Computed values

As measured, Sn2Nb2O7 (Fd-3m) has a band gap of 2.3 eV (powder, diffuse reflectance absorption edge). GW (G0W0@r2SCAN) predicts that Sn2Nb2O7 [C2/m] (start: r²SCAN) has a calculated Eg of 3.13 eV.
DFT (r2SCAN) predicts that the (31-2) surface of Y4ZrN5 [C2/m] (remark: on (31−2), N next to Y, H to N and Y) has a r2SCAN NH3* dissociation barrier of 0.38 eV and a transition-state energy ETS for dissociative adsorption of NH3 (r²SCAN) of -0.288 eV.
r2SCAN, against HSE06's band edges gives a Li interstitial defect in rutile TiO2 [P42/mnm] a donor CTL below the CB minimum of 0.10 eV and a deepest defect energy level (above the VBM or below the CBM, whichever is closer) of 0.10 eV.
DFT (r2SCAN) predicts that LaNi2GeAs [P4/nmm] has a bulk elastic modulus of 125 GPa.
hybrid DFT (HSE06) gives Ga2Al4O9 [C2/m] a mean atomic volume of 9.7 Å^3/atom.
DFT (r2SCAN) gives the (112) surface of Sc3Te [Cmcm] an E_vac − EF of 3.30 eV.
optB86b-vdW gives SrSeO3 [P21/m] a net magnetic moment μ of 0.00 Bohr magnetons per atom.
hybrid DFT (HSE06) gives CsNbN2 [Fd-3m] a calculated minimum vertical gap between the valence and conduction bands of 2.61 eV and a calculated band gap including spin-orbit coupling of 2.59 eV.
hybrid DFT (HSE06) gives Ge2As2Te5 [P-3m1] a calculated minimum vertical gap between the valence and conduction bands of 0.59 eV.
DFT (r2SCAN) gives Cs2PtAs2 [Cmcm] a calculated Eg of 0.98 eV.
r2SCAN+rVV10 predicts that VWSe4 [P-6m2] has an elongation ratio of the Wulff shape of 1, a flatness of the equilibrium crystal habit of 5.24, a largest {hkl} Wulff area fraction of 66 %, a Wulff-shape surface energy Σγ_hkl A_hkl/ΣA_hkl of 0.44 J/m², an energy of formation of a 5 nm nanocrystal of -0.624 eV/atom and an ECS sphericity of 0.62.
hybrid DFT (HSE06) predicts that thoreaulite (SnTa2O6) has a calculated minimum vertical gap between the valence and conduction bands of 3.14 eV, a D_calc of 8.18 g/cm3 and a formation energy with respect to competing phases of -17 meV/atom.